## HfZr$_2$Rh [I-42m]
DFT-r2SCAN results
average volume per atom: 20 Å^3/atom

## Rh$_5$Pt$_3$Ge$_4$ [Pm]
DFT-r2SCAN results
average volume per atom: 14 Å^3/atom

## Mn2NiGe2 [Pmma]
DFT-r2SCAN results
average volume per atom: 14 Å^3/atom

## HfOsSi [P-62m]
DFT-r2SCAN results
average volume per atom: 16 Å^3/atom

## YCo$_3$Si [P4mm], without spin polarization
DFT-r2SCAN results
average volume per atom: 14 Å^3/atom

## WTcCl7 [C2/m]
r²SCAN+U+rVV10 results
average volume per atom: 24 Å^3/atom

## RbLi2AlF6 [R-3]
DFT-r2SCAN results
average volume per atom: 14 Å^3/atom

## Ba$_2$H$_2$B$_2$O$_5$(OH)$_2$ [C2]
r²SCAN+rVV10 results
average volume per atom: 10 Å^3/atom

## LiCuO [I4/mmm]
DFT-PBE results
average volume per atom: 12 Å^3/atom
measured: volume 11.50 Å³/atom (diffraction)

## BaAu$_4$Ga$_4$ [I422]
DFT-r2SCAN results
average volume per atom: 23 Å^3/atom

## FeOF [Pmn2$_1$]
r²SCAN+U results
average volume per atom: 11 Å^3/atom

## Ba$_2$Cd$_3$Bi$_4$ [Cmce]
r²SCAN+rVV10 results
average volume per atom: 31 Å^3/atom

## LiSnF$_3$ [R-3]
HSE06+D3 results
average volume per atom: 13 Å^3/atom

## FeP$_2$O$_4$F$_4$ [C2]
r²SCAN+U results
average volume per atom: 15 Å^3/atom

## Bi$_3$O$_3$ClF$_2$ [Pmn2$_1$]
DFT-PBE results
average volume per atom: 17 Å^3/atom

## PtRhO$_4$ [I4$_1$md]
DFT-r2SCAN results
average volume per atom: 11 Å^3/atom

## SrHgSiTe$_4$ [I222]
DFT-r2SCAN results
average volume per atom: 34 Å^3/atom

## BiCuHgOSe2 [P21/m]
r²SCAN+rVV10 results
average volume per atom: 20 Å^3/atom

## VTc$_2$Ga [Fm-3m]
DFT-r2SCAN results
average volume per atom: 14 Å^3/atom

## CrZr$_6$I$_{12}$ [R-3]
r²SCAN+rVV10 results
average volume per atom: 34 Å^3/atom

## NaCu3TiS4 [P-43m]
DFT-r2SCAN results
average volume per atom: 20 Å^3/atom

## SrPdPF [P4/nmm]
DFT-PBE results
average volume per atom: 19 Å^3/atom

## YPt$_2$Si [Pnma]
DFT-r2SCAN results
average volume per atom: 17 Å^3/atom

## Ca$_2$CoFeO$_6$ [I4/m]
r²SCAN+U results
average volume per atom: 11 Å^3/atom